Simulation summary

Calculations on FeCr2S4 (space group Fd-3m) with PBEsol yield an average DOS within approximately ±0.4 eV of the Fermi level of 0.520 states/eV per atom, a near-E$_{F}$ spin polarization of 77.60 % and a largest on-site spin moment of 2.663 Bohr magnetons. In the lab, it shows an ordered moment of 3.69 μB (for Fe, 4 K, neutron powder diffraction).

With PBEsol, we obtain for the (11-20) surface of InBP2 (space group R3m) (7.4 Å film) an ionization potential (IP) of 5.03 eV.

Calculations on the (100) surface of Sr2Ca2Bi2O (space group Imm2) (4.8 Å film) with HSE06 yield a computed band-gap energy of 0.97 eV.

Calculations on cubic S$_{3}$Sn$_{4}$Te (space group Pm$\bar{3}$m, No. 221) with PET-OMat-S (machine-learned potential) (remark: doubtful: the cell and its end members may not have kept one structure) yield a mixing energy relative to SnTe and SnS in the Fm$\bar{3}$m structure of 72.64 meV/atom.

Calculations on the (100) facet of tetragonal rubidium thallium oxide (RbTlO) (space group P4/nmm, No. 129) (10.2 Å slab) with HSE06@PBE yield an ionization potential (IP) of 3.89 eV.

Calculations on RbAgHfTe3 (space group P21/m) with MACE-MPA-0+D3(BJ) (machine-learned potential) yield an atomic volume of 30.6 Å^3/atom. Experimentally, it has a volume of 31.51 Å³/atom (diffraction).

With PBE+D3(BJ), we obtain for P incorporated on the Se sublattice (PSe) (site 4 of 5) in monoclinic Se$_{5}$Te$_{3}$W$_{4}$ (space group Cm, No. 8) (on 1 of 10 sublattice sites) an a of 26.66 Å, a unit-cell parameter b of 3.366 Å, a c-axis lattice parameter of 5.803 Å, a doped-site bond distance d$_{avg}$, averaged over the 3 nearest neighbours of 2.412 Å and a relative variation of the volume per atom of -1.277 %.

With PBEsol, we obtain for monoclinic AsH$_{4}$NaO$_{5}$ (space group P2$_{1}$/m, No. 11) a heat of formation of -1.33 eV per atom.

With PBEsol, we obtain for the (100) facet of tetragonal tungsten molybdenum boride (WMoB$_{2}$) (space group I$\bar{4}$m2, No. 119) (6.2 Å slab) a surface formation energy of 4.01 J m⁻².

Calculations on monoclinic TaW intermetallic (space group P2/m, No. 10) with r2SCAN yield an atomic volume of 16.8 Å^3/atom.

With PBE0, we obtain for ellisite (AsS$_{3}$Tl$_{3}$) a computed band-gap energy of 2.23 eV.

Calculations on orthorhombic gold indium gallium antimonide (Au$_{3}$In$_{2}$GaSb$_{2}$) (space group Pmm2, No. 25) with PBEsol (remark: doubtful: it includes the strain energy of another functional's geometry) yield a heat of formation of -0.03 eV per atom.

With PBEsol, we obtain for a trigonal NPPbZn(11$\bar{2}$0) slab (space group P3m1, No. 156) (5.7 Å slab) a computed band-gap energy of 0.00 eV.

Calculations on the (110) facet of cubic magnesium oxide (MgO) (space group Fm$\bar{3}$m, No. 225) (11.9 Å slab) with r2SCAN yield a computed band-gap energy of 2.67 eV. In the lab, bulk MgO (rocksalt, Fm-3m) shows a band gap of 7.77 eV (300 K).

Calculations on a trigonal Al$_{2}$AsP(11$\bar{2}$0) slab (space group P3m1, No. 156) (6.0 Å slab) with PBE yield an average nearest-neighbor distance of 2.378 Å, a film thickness measured between the outermost atomic centers of 4.498 Å and a shortest interatomic distance d$_{min}$ of 2.324 Å.

Calculations on Si5C3 (space group P-43m) with LDA (remark: doubtful) yield a Debye temperature from elastic wave velocities of 894.3 K.

With GLLB-SC, we obtain for CaSeO3 (space group Pnma) a computed E$_{g}$^dir of 6.754 eV.

Calculations on monoclinic scandium aluminum indium oxide (ScAlIn$_{2}$O$_{6}$) (space group Cm, No. 8) with r2SCAN yield an atomic volume of 11.9 Å^3/atom.

With PBE, we obtain for the (100) facet of tetragonal Sr$_{2}$Bi intermetallic (space group I4/mmm, No. 139) (10.1 Å slab) an electron work function of 2.44 eV.

With PBE, we obtain for a monoclinic CuInSSe(010) slab (space group Cc, No. 9) (8.1 Å slab) a CBM depth below vacuum of 4.41 eV.

With PBE, we obtain for the (110) facet of cubic MgLaAuAl intermetallic (space group F$\bar{4}$3m, No. 216) (10.2 Å slab) an electron work function of 3.43 eV.

Calculations on Fe5Co2 (space group Fmmm) (under +1.2% of biaxial strain in the (001) plane ({110} on the underlying cubic axes)) with PBE yield an a of 2.871 Å, a unit-cell parameter b of 4.078 Å and a c-axis lattice parameter of 27.91 Å.

With PET-OMat-S (machine-learned potential), we obtain for the (100) facet of monoclinic VMoNi$_{4}$ intermetallic (space group C2/m, No. 12) (4.2 Å slab) a surface formation energy of 2.27 J m⁻².

Calculations on orthorhombic GeO$_{8}$SiSn$_{2}$ (space group Cmmm, No. 65) with r2SCAN yield an atomic volume of 10.2 Å^3/atom.

With LAK, we obtain for TiWSi4 (space group F222) an average DOS within approximately ±0.4 eV of the Fermi level of 0.283 states/eV per atom.

Calculations on monoclinic CdCuMgO$_{4}$Zn (space group Pm, No. 6) with SevenNet-l3i5 (machine-learned potential) yield a bulk modulus B$_{0}$ of 102 GPa.

Calculations on trigonal CdHgSTe (space group P3m1, No. 156) with PBE yield a computed occupied-unoccupied gap of 0.000 eV and a computed max. energy gap near E$_{F}$ of 0.234 eV.

With optB88-vdW, we obtain for a neutral O vacancy (next to 1 Hf and 3 Sn) in HfSnO4 (space group P21/m) (24-atom cell) a computed max. energy gap near E$_{F}$ of 1.827 eV and a computed occupied-unoccupied gap of 1.827 eV.

With MACE-MPA-0 (machine-learned potential), we obtain for the (11-20) surface of PtAu (space group P-6m2) (9.7 Å film) a surface formation energy of 1.32 J m⁻².

Calculations on W2Cr5 (space group C2/m) with SevenNet-0 (machine-learned potential) (remark: without LO-TO splitting) yield a highest optical phonon frequency at Γ of 248 cm^-1.

Calculations on monoclinic GeO$_{4}$Si (space group P2$_{1}$, No. 4) with RPBE+D3 yield a computed band-gap energy of 4.14 eV.

Calculations on the (100) surface of CdHgS2 (space group Pmn21) (6.2 Å film) with LDA yield a computed band-gap energy of 1.62 eV.